First-principles data

Calculations on C40 CrSi2 (P6222) (-0.5% biaxial strain in the (0001) plane) with PBEsol (remark: without LO-TO splitting) yield a highest zone-center phonon of 487 cm⁻¹. When CrSi2 (P6222) is measured, the highest zone-centre phonon is 456 cm⁻¹ (the highest Raman-active mode, at 295 K, by Raman spectroscopy, on a single crystal).

With r2SCAN, we obtain for Cu3Au-type TiIr₃ (+1% equibiaxial strain in (001)) (remark: without LO-TO splitting) a highest zone-center phonon of 206 cm⁻¹.

Calculations on PbSn3Te3Se (Amm2) with PET-OMAD-S (machine-learned potential) (remark: without LO-TO splitting) yield a highest zone-center phonon of 129 cm⁻¹.

Calculations on Mg₂Hg₄TeSSe₄ (C2/m, #12) with PET-MAD-S 1.6 (machine-learned potential) (remark: without LO-TO splitting) yield a highest zone-center phonon of 250 cm⁻¹.